Calculated properties

Calculations on Ti2MnFe [Pm-3m, No. 221] with r²SCAN (remark: doubtful) yield a formation energy from the elements of -0.18 eV/atom.

Calculations on Ti2Ni3Cu3 [R32, No. 155] with HSE06 (remark: doubtful: it includes the strain energy of another functional's geometry) yield a formation energy from the elements of -0.22 eV/atom.

With MACE-MPA-0 (machine-learned potential), we obtain for RbNaCdTe2 [Cm] a volume per atom of 38.6 Å³ per atom.

Calculations on NbCo3NiAg [Cc, No. 9] with HSE06 yield a D(E) averaged from about 0.4 eV below to about 0.4 eV above EF of 0.372 states/eV per atom, a degree of spin polarisation around EF of -12.02 % and a largest single-site spin moment (m_max) of 2.009 Bohr magnetons.

With HSE06+D3(BJ), we obtain for TiTa2VS8 [P2/m, No. 10] (remark: doubtful: it includes the strain energy of another functional's geometry) a formation energy from the elements of -1.34 eV/atom.

Calculations on CaFe4Sb12 [Im-3] with GGA-PBEsol (remark: doubtful: the average over energy may be far from the value at the Fermi level itself, and can even change the other way) yield a D(E) averaged from about 0.4 eV below to about 0.4 eV above EF of 0.718 states/eV per atom.

Calculations on LHO [P21, No. 4] with r²SCAN yield a wavenumber of the lowest-lying optical phonon at the Brillouin zone centre (negative if imaginary) of 39.54 cm-1, an ε∞ (isotropic average) of 4.325 and a directionally averaged long-wavelength refractive index of 2.080.

Calculations on K2TiFCl4 [P4/mmm, No. 123] with LDA yield a net spin moment of 0.12 μ_B/atom.

Calculations on NiTa2Cl12 [P-1, No. 2] (ε = -3.6% along [100], all other strain components zero) with r²SCAN+rVV10 (remark: doubtful) yield a harmonic mean of the directional hole effective masses of 3.591 m_0.

With vdW-DF-cx, we obtain for MgKCl3 [R-3] (remark: doubtful: it includes the strain energy of another functional's geometry) a formation energy from the elements of -2.19 eV/atom.

Calculations on HfIrIn5 [P4/mmm, No. 123] with vdW-DF-C09 yield a volume per atom of 21.6 Å³ per atom.

With r²SCAN, we obtain for TiCoSi [Pnma, No. 62] (-1% uniaxial deformation along [100]) a lattice parameter a of 6.038 Å, a b-axis lattice constant of 3.702 Å, a cell parameter along the c axis of 6.838 Å, a density ρ of 5.862 g/cc, an avg. NN distance rNN of 2.378 Å and a distance from titanium to the closest atom in its first coordination shell of 2.597 Å. In experiments on TiCoSi (Pnma), a = 6.1 Å (powder, Guinier X-ray diffraction, on the paper's own axes).

With WC, we obtain for Nb3CoNi2Si3 [P3m1, No. 156] (remark: doubtful: the average over energy may be far from the value at the Fermi level itself, and can even change the other way) a D(E) averaged from about 0.2 eV below to about 0.2 eV above EF of 0.507 states/eV per atom.

Calculations on MgZnS2 [P3m1, No. 156] with GGA-PBEsol yield a formation energy from the elements of -1.11 eV/atom.

Calculations on FeCo9Pt2 [P3m1, No. 156] with HSE06 (remark: doubtful: the cell isn't fully relaxed) yield a D(E) averaged from about 0.4 eV below to about 0.4 eV above EF of 0.298 states/eV per atom, a degree of spin polarisation around EF of -18.42 % and a largest single-site spin moment (m_max) of 3.203 Bohr magnetons.

Calculations on C7H6FN3O4S2 [P1, No. 1] with HSE06+D3(BJ) yield a calculated lowest direct band-gap energy E_dir of 4.706 eV.

Calculations on CuCNTe [P63mc] with LDA yield a volume per atom of 21.7 Å³ per atom.

With TASK, we obtain for Al4GaNP4 [Imm2, No. 44] (+1% uniaxial deformation along [001]) a harmonic mean of the directional hole effective masses of 0.434 m_0.

With r²SCAN, we obtain for Pd6AlSb [Amm2, No. 38] a lattice parameter a of 7.872 Å, a b-axis lattice constant of 5.582 Å, a cell parameter along the c axis of 16.77 Å, a density ρ of 10.65 g/cc and an avg. NN distance rNN of 2.731 Å.

With GGA-PBEsol, we obtain for Ga2SSe2 [Cc] a calculated E_gap of 1.49 eV.

With vdW-DF-C09, we obtain for Cu2RhCo4Ni [P4/mmm, No. 123] (with the lattice vectors of Ir2RhCo4Ni) a D(E) averaged from about 0.2 eV below to about 0.2 eV above EF of 1.534 states/eV per atom, a degree of spin polarisation around EF of -74.05 % and a largest single-site spin moment (m_max) of 1.665 Bohr magnetons.

Calculations on diarsenic tritelluride [Pnma, No. 62] with r²SCAN+D3(BJ) yield a volume per atom of 30.7 Å³ per atom. Experiment gives As2Te3 (C2/m) a volume of 28.47 Å³/atom (diffraction).

Calculations on Ir7Ni5 [Pmm2, No. 25] with HSE06 yield a D(E) averaged from about 0.4 eV below to about 0.4 eV above EF of 0.868 states/eV per atom.

With r²SCAN, we obtain for Pb5SSe4 [C2/m, No. 12] ((001) biaxial strain, ε∥ = +2%, ε⊥ = 0) a strain-induced change in total energy of 8.709 meV/atom and a half-trace of the in-plane stress tensor (compression negative) of 2.345 GPa.